We ran MACE-MPA-0+D3(BJ) (machine-learned potential) on Li2GaAlO4 (#7) (remark: without LO-TO splitting) and found that its highest phonon wavenumber at q = 0 (without LO–TO splitting) is 771 cm⁻¹. We ran PBEsol on Y2Sc3In2N7 (R3m) (-1% biaxial strain in the (0001) plane) and found that its me* is 0.42 m_0. When LiLaTi2O6 (I-42m) is calculated with PBE (remark: doubtful), the me* is 0.74 m_0. We ran PET-OMAD-S (machine-learned potential) on InGaSeTe (Fmmm) (-0.75% uniaxial strain along [010]) and found that its average volume per atom is 27 A^3/atom. When Rb2TaNbO6 (Fm-3m) is calculated with SCAN (remark: doubtful), the hole eff. mass (directional harmonic avg.) is 1.444 m_0. When elpasolite Cs2NaLaCl6 (Fm-3m) is calculated with PBEsol, the Hill shear modulus is 9.65 GPa, the polycrystalline Young's modulus (Hill) is 24.88 GPa, the single-crystal elastic constant C11 is 41.36 GPa, the single-crystal elastic constant C12 is 8.77 GPa, the single-crystal elastic constant C44 is 6.70 GPa and the Poisson's ratio (Voigt–Reuss–Hill average) is 0.289. When Sn2ZrHfO6 (#25) is calculated with r2SCAN, the heat of formation is -2.7 eV atom⁻¹. When ZrMo5N6 (#12) is calculated with PBEsol, the heat of formation is -0.8 eV atom⁻¹. When corundum-type Ti2O3 (+0.5% uniaxial strain along [0001]) is calculated with MACE-MPA-0 (machine-learned potential), the average volume per atom is 11 A^3/atom. When unstrained Ti2O3 (R-3c) is measured, the volume is 10.53 Å³/atom (diffraction). We ran rSCAN on ordered Ge0.125Si0.875 (#38) (+1% biaxial strain in the (100) plane) and found that its calculated band gap Eg is 0.6 eV. When NaAgNb2O6 (#146) is calculated with r2SCAN (remark: doubtful: the result may have an error that comes from the set-up or the analysis), the me* is 1.07 m_0. We ran LDA (VWN)+SOC on TaAs2 (#139) (on the lattice of WAs2) (remark: doubtful) and found that its avg. Fermi velocity vF is 4.719 10⁵ m/s. When HfZrTiGeO8 (#82) is calculated with PBE, the average volume per atom is 11 A^3/atom. When Ga4PN3 (P-43m) (at 5 GPa) is calculated with GFN1-xTB (tight binding), the average volume per atom is 14 A^3/atom. When CsCl-type CuPd (+1% biaxial strain in the (001) plane) is calculated with PBEsol, the lowest zone-center optical phonon frequency (negative if imaginary) is 216.9 cm⁻¹. When zinc blende GaN (+1.5% uniaxial strain along [111]) is calculated with GFN1-xTB (tight binding), the average volume per atom is 13 A^3/atom. As measured, unstrained GaN (P63mc) has a volume of 11.52 Å³/atom (diffraction).